First-principles data

crystal, space group, system, method, result, experiment
PdPtNi2GeSi, "P4mm, no. 99", -, SG4, bulk modulus K 212 GPa, -
Ga2Al2As3Sb, "Cmm2, no. 35", "uniaxial [010] strain of +3%, laterally clamped", MACE-MPA-0 (machine-learned potential), E_strain 7.182 meV per atom; uniaxial stress (tension positive) 2.981 GPa, -
LuScTe2BrCl, "Pmm2, no. 25", "ε_biax = +3% in the (001) plane, all other strains zero", rVV10, lowest optical phonon frequency at Γ (imaginary shown as negative) 48.26 cm^-1, -
PtO2, "P6_3mc, no. 186", -1% (0001) biaxial strain, HSE06+D3(BJ), calculated band gap 3.2 eV, "PtO2 (P-3m1): band gap = 1.3 eV (film, optical)"
MgCd2Se3, "Cmc2_1, no. 36", -, PET-OMAD-S (machine-learned potential), average lattice thermal conductivity at 300 K 3.526 W/m-K; directionally averaged lattice thermal conductivity at 300 K without isotope scattering 3.581 W/m-K, -
N4I3BrCl4, "P-1, no. 2", -, PET-OMat-S+D3(BJ) (machine-learned potential), bulk modulus K 5 GPa, -
Na2Li2BaP2, "R-3m, no. 166", -, GGA-PBEsol, bulk modulus K 36 GPa, -
SbClBr2, P1, -, r2SCAN+D3(BJ), density ρ 3.786 g cm⁻³; mean nearest-neighbour (NN) spacing 2.496 angstrom; a-axis lattice constant 6.379 angstrom; cell length b 7.148 angstrom; cell parameter along the c axis 7.452 angstrom; average nearest-neighbor distance at the 6-coordinate Sb site 2.883 angstrom, -
V2Ga3, C2/m, -, r²SCAN, mean first-shell distance at the Ga site 2.816 angstrom, -
CsLiZrF6, "P312, no. 149", -, GGA-PBEsol, bulk modulus K 23 GPa, -
Cs2PbBr4, "C2/m, no. 12", "ε_biax = +2% in the (010) plane, all other strains zero", r²SCAN, mean nearest-neighbour (NN) spacing 3.252 angstrom; minimum distance from Pb to its nearest neighbors 3.052 angstrom; distance from lead to the furthest atom in its first coordination sphere 3.083 angstrom, -
GaAl2P3, "P3m1, no. 156", pressurized to 8 GPa, MS0, calculated lowest direct bandgap 3.025 eV, -